Calculated properties

cubic AgNi2Sn [Fm-3m, cubic]
functional: SevenNet-l3i5 (machine-learned potential)
elastic stiffness coefficient c11: 125.6 GPa
elastic stiffness coefficient c12: 129.1 GPa
elastic stiffness coefficient c44: 48.41 GPa

tetragonal HgZnTe2 [P-4m2, tetragonal]
functional: HSE06 hybrid DFT
calculated VBM–CBM gap: 0.47 eV

AlB2-type tantalum diboride [P6/mmm, hexagonal]
functional: DFT-LDA
density of states within about 0.2 eV of the Fermi energy: 0.307 states/eV per atom
avg. Fermi velocity v_F: 9.223 10⁵ m/s

NbW3Si8 [Cmmm], -1% uniaxial strain along [010]
functional: DFT (PBEsol)
volume per atom: 13.5 Å³ per atom

GaBN2 [R3m]
functional: GW (G0W0@PBE)
calculated direct gap E_g,dir: 4.802 eV

cubic LiBaTiH6 [F-43m, cubic]
functional: DFT (PBE)
volume per atom: 13.7 Å³ per atom

L12 MnPt3 [Pm-3m]
functional: rev-vdW-DF2
Debye temperature derived from elastic moduli: 313.6 K

rhombohedral gallium trifluoride
functional: PET-OMat-S (machine-learned potential)
volume per atom: 12.5 Å³ per atom
observed: volume = 11.77 Å³/atom (293 K, diffraction)

tetragonal strontium hafnium oxide [P4/mbm, tetragonal], +1.5% uniaxial strain along [110], other dimensions held
functional: r2SCAN meta-GGA
strain-induced change in total energy: 2.759 meV atom⁻¹
uniaxial tensile stress (negative in compression): 4.547 GPa

NiClI [R3m], at 2 GPa
functional: PBE+D3(BJ)
remark: without LO-TO splitting
ω_max(Γ): 231 cm^-1

monoclinic GeSSe [C2/m, monoclinic]
functional: PBE+D3(BJ)
Voigt–Reuss–Hill shear modulus: 21.37 GPa
polycrystalline Young's modulus (Hill): 54.11 GPa
Poisson's ratio (Hill): 0.266

Nb2O5 [Pmmn]
functional: PET-OMAD-S (machine-learned potential)
volume per atom: 13.9 Å³ per atom
observed: Nb2O5 (C2/c): volume = 11.91 Å³/atom (diffraction)

Nb3ZrN4 [C2/m], on the lattice of Hf3ZrN4
functional: r2SCAN meta-GGA
avg. NN distance r_NN: 2.206 Å
average of the 6 shortest interatomic distances from the Nb site: 2.272 Å

orthorhombic nickel monosilicide [Pmmn, orthorhombic], -1.2% biaxial strain in the (100) plane
functional: PET-MAD-S 1.6 (machine-learned potential)
volume per atom: 11.3 Å³ per atom
observed: unstrained NiSi (Pnma): volume = 12.10 Å³/atom (diffraction)

tetragonal NiRu [P4/mmm, tetragonal], on the lattice of NiFe
functional: DFT (PBEsol)
remark: without LO-TO splitting
ω_max(Γ): 316 cm^-1

MnTi2C2 [P4/mbm]
functional: DFT (PBE)
E_f: -0.50 eV/atom

tetragonal BaSr2Ge3O9 [P4/mmm, tetragonal], +3% biaxial strain in the (110) plane
functional: r2SCAN meta-GGA
density of states within about 0.4 eV of the Fermi energy: 0.164 states/eV per atom
strain-induced change in total energy: 23.97 meV atom⁻¹
mean in-plane normal stress in the tension-positive convention: 10.96 GPa

trigonal MgZn3Te4 [P3m1, trigonal]
functional: DFT (PBE)
E_f: -0.55 eV/atom

monoclinic InGa2Al3As6 [Pm, monoclinic]
functional: DFT (PBEsol)
E_f: -0.34 eV/atom

cassiterite (stannic oxide), +1% biaxial strain in the (110) plane
functional: AM05
volume per atom: 12.4 Å³ per atom
observed: unstrained SnO2 (P42/mnm): volume = 11.97 Å³/atom (diffraction)

rutile hafnium dioxide
functional: PET-OMat-S (machine-learned potential)
volume per atom: 12.7 Å³ per atom
observed: HfO2 (P21/c): volume = 11.53 Å³/atom (diffraction)

monoclinic V2Fe2Al2O9 [P2, monoclinic]
functional: PBE+U
unit-cell edge length a: 7.907 Å
unit cell dimension b: 6.106 Å
lattice parameter c: 7.999 Å
∠(a, c) of the conventional cell: 90.00 °

cubic Sc3AlN4 [P-43m, cubic], +1.5% uniaxial strain along [110], other dimensions held
functional: B3LYP
calculated VBM–CBM gap: 4.05 eV

Mg3CdZn4O8 [Pm]
functional: DFT (PBE)
volume per atom: 12.8 Å³ per atom

Pt6InBi [P4/mmm], -0.75% uniaxial strain along [001]
functional: DFT (PBE)
mean strain normal to the load axis: 0.315 %

cubic In3GaP4 [P-43m, cubic], -1% biaxial strain in the (001) plane
functional: HSE06@PBE
calculated direct gap E_g,dir: 1.583 eV
observed: In0.75Ga0.25P (P63mc): band gap = 1.6 eV (nanostructure, 10 K, photoluminescence assigned to band-to-band emission)

triclinic KLi4NbO5 [P-1, triclinic]
functional: DFT (PBEsol)
calculated direct gap E_g,dir: 4.046 eV

orthorhombic ZrTi2V2N5 [Immm, orthorhombic], -0.5% biaxial strain in the (001) plane
functional: DFT (PBE)
volume per atom: 9.8 Å³ per atom

cubic barium yttrium niobate [Fm-3m, cubic]
functional: SevenNet-l3i5 (machine-learned potential)
volume per atom: 15.7 Å³ per atom
observed: volume = 14.99 Å³/atom (diffraction)

CoNiCu [C2], -4.5% biaxial strain in the (010) plane
functional: MACE-MPA-0 (machine-learned potential)
volume per atom: 10.7 Å³ per atom

orthorhombic TiPtSi [Pnma, orthorhombic]
functional: r2SCAN meta-GGA
volume per atom: 14.7 Å³ per atom

cubic InBSF4 [F-43m, cubic]
functional: DFT (PBEsol)
volume per atom: 12.5 Å³ per atom